Simulation summary

| Compound | Symmetry | System | Method | Remark | Result | measured |
|---|---|---|---|---|---|---|
| 2H-WSe2 | P63/mmc | -0.5% biaxial strain in the (0001) plane | GFN1-xTB (tight binding) | - | directionally averaged hole effective mass (harmonic mean) 0.806 m_e; strain energy Es 0.594 meV per atom; ⟨σ∥⟩ (tension positive) -1.028 GPa | WSe2 (2H (Bernal-stacked) bilayer, P63/mmc): hole mass 0.38 m_e (few layers, 2 layers, scanning SET compressibility) |
| La2FeCoO6 | No. 12 | - | PBEsol | - | total magnetic moment per atom 0.40 μ_B/atom | - |
| Ta2O5 | Cmmm | -2.4% uniaxial strain along [001] | PBE | - | lowest optical phonon frequency at Γ (imaginary shown as negative) -142.2 cm⁻¹; average ε∞ 5.322 | unstrained Ta2O5 (phase not stated): electronic permittivity 4.8 |
| CuFeV4O12 | No. 2 | under uniaxial strain of +1% in the [100] direction | LDA | - | volume 12.1 Å³ per atom | - |
| CdSbTe3 | C2/m | - | RPBE+D3 | doubtful | density of states N(E) averaged over approximately EF ± 0.2 eV 0.162 states/eV per atom | - |
| SnSiO4 | P21/c | at 7.5 GPa | HSE06 | - | computed E_gap 4.34 eV | - |
| CoZn3 | P42/mnm | - | SevenNet-l3i5 (machine-learned potential) | - | E_f -0.07 eV atom⁻¹ | - |
| tetragonal CsAuI3 | - | - | LDA | - | volume 35.8 Å³ per atom | volume 41.49 Å³/atom (297 K, diffraction) |
| GaScAlN3 | Imm2 | - | PET-OMat-S+D3(BJ) (machine-learned potential) | - | B0 233 GPa | - |
| SnGe5N8 | F-43m | +1.6% uniaxial strain along [001], other dimensions held | HSE06@PBE | - | computed min. direct gap 2.332 eV | - |
| MnSe | P63/mmc | -0.5% uniaxial strain along [0001] | r²SCAN | - | lowest optical phonon frequency at Γ (imaginary shown as negative) 94.54 cm⁻¹ | - |
| TlGeBrI2 | No. 8 | same cell size and shape as CsGeBrI2 | PBEsol | - | mean NN distance 2.766 Å; mean Tl-site bond distance (CN = 12) 4.038 Å | - |
| ScBiAl2O6 | R32 | - | MACE-MPA-0 (machine-learned potential) | - | lowest optical phonon frequency at Γ (imaginary shown as negative) -217.5 cm⁻¹ | - |
| ordered Ga0.5Al0.5As | No. 1 | - | GFN1-xTB (tight binding) | - | volume 22.8 Å³ per atom | - |
| HfTa2Nb2N5 | No. 107 | +1.6% biaxial strain in (001), no Poisson relaxation | PBEsol | - | ⟨σ∥⟩ (tension positive) 12.81 GPa | - |
| YAl2Ge2 | No. 164 | - | PBE | - | c-axis resistivity–mean free path product 84.84 10⁻¹⁶ Ω m² | - |
| ZnFeSe2 | No. 115 | under uniaxial strain of +2% in the [001] direction | rev-vdW-DF2 | doubtful | density of states N(E) averaged over approximately EF ± 0.4 eV 0.750 states/eV per atom | - |
| Na2Ca6BiSbO12 | No. 148 | same cell size and shape as Na2Sr6BiSbO12 | PBE | - | computed min. direct gap 1.794 eV | - |
| LiAuI4 | No. 14 | +1.5% biaxial strain in (001), no Poisson relaxation | PBE+D3(BJ) | - | strain energy Es 1.756 meV per atom; ⟨σ∥⟩ (tension positive) 0.607 GPa | - |
| Ca3CdO4 | No. 65 | under uniaxial strain of -1% in the [100] direction | HSE06@PBE | - | computed min. direct gap 4.548 eV | - |
| ordered InTe0.25Se0.375S0.375 | No. 156 | under uniaxial strain of -1.6% in the [1-100] direction | PBE+D3(BJ) | doubtful: the gap is so narrow that the bands may be crossed or inverted | computed min. direct gap 0.040 eV | - |
| Hf2TiO6 | No. 164 | same cell size and shape as Hf2ZrO6 | r²SCAN | doubtful | me* 2.59 m_e | - |
| AgCrP2Se6 | - | freestanding sheet | HSE06 | - | ionisation energy 6.09 eV | - |
| WS2 | No. 194 | -1% isotropic strain within the (0001) plane | GW (G0W0@PBEsol) | - | computed E_gap 1.36 eV | unstrained WS2 (P63/mmc): band gap 1.4 eV (indirect, bulk) |
| ordered Hf0.5Ti0.5C | No. 123 | - | MACE-MPA-0 (machine-learned potential) | - | stiffness matrix element C44 173.8 GPa; Poisson's ratio (Voigt–Reuss–Hill average) 0.191; polycrystalline longitudinal elastic wave velocity vl 7.457 km s⁻¹; polycrystalline shear wave velocity 4.611 km s⁻¹; Debye characteristic temperature from elastic data 669.4 K | - |
| ordered HgSe0.5Te0.5 | No. 156 | - | MACE-MPA-0 (machine-learned potential) | - | volume 34.1 Å³ per atom | - |
| CdPbO2 | No. 99 | - | rev-vdW-DF2 | - | E_f -1.03 eV atom⁻¹ | - |
| FeTe | No. 67 | +2.4% isotropic strain within the (001) plane | r2SCAN+rVV10 | - | largest local magnetic moment (spin contribution) 2.820 Bohr magnetons | unstrained FeTe (P4/nmm): ordered moment 2.3 μB (for Fe, approximate) |
| ordered TaAs0.5P0.5 | No. 187 | under uniaxial strain of +1% in the [11-20] direction | PBEsol | - | volume 16.3 Å³ per atom | - |
| Ga3Al3As5Sb | No. 8 | - | MACE-MPA-0+D3(BJ) (machine-learned potential) | - | E_f -0.31 eV atom⁻¹ | - |
| ordered Sn0.25Ge0.25Si0.5O2 | No. 5 | - | SevenNet-0 (machine-learned potential) | without LO-TO splitting | top zone-centre optical mode 1050 cm⁻¹ | - |
| δ-MoN | No. 186 | - | optB86b-vdW | - | density of states N(E) averaged over approximately EF ± 0.4 eV 0.386 states/eV per atom | - |